Simulation summary

Formula  Symmetry  System  Functional  Theoretical electronic band gap [eV]  observed
GeSiO4  Pmn21, No. 31  (100) face, 5.6 Å thick  HSE06@PBE  4.77  -
CoNiH2  P4/mmm, No. 123  -  AM05  0.00  -
ScCuTe2  P3m1, No. 156  (11-20) face, 4.2 Å thick  RPBE  1.14  -
HZO  Pmmn, No. 59  (010) face, 7.2 Å thick  HSE03  4.90  -
magnesium phosphide  Pn-3m, No. 224  (111) face, 13.8 Å thick  HSE06@PBE  2.06  bulk Mg3P2 (Ia-3): band gap 1.6 eV (approximate value)
Sn3SeS5  -  sheet  DFT (PBEsol)  1.36  -
GeO2  P43212  (100) surface, 7.5 Å film  vdW-DF-cx  1.98  bulk GeO2 (rutile, P42/mnm): band gap 4.68 eV (10 K, optical absorption)
ScInAlN3  P3m1, No. 156  (11-20) face, 6.2 Å thick  DFT (PBEsol)  0.32  -
3R-zirconium dichloride  -  2D sheet, 1L  HSE06@PBE  1.53  -
La3LuO6  Cm  (010) surface, 3.8 Å film  hybrid DFT (HSE06)  3.85  -
ZrSSe  C2/m, No. 12  2D sheet, 2-layer-thick film  LAK  1.04  bulk ZrSSe (alloy, P-3m1): band gap 1.32 eV (optical absorption)
NaBiO2  C2/c, No. 15  (001) face, 7.2 Å thick  HSE06@PBE  2.21  -
KLiBi2O6  R32, No. 155  -  PW91  0.28  -
MgZnCdHgSe4  Pm, No. 6  -  PBEsol+D3(BJ)  0.47  -
InGa5S6  -  sheet  DFT-LDA  2.44  -
PbSbAsO6  P312, No. 149  -  DFT-LDA  1.89  -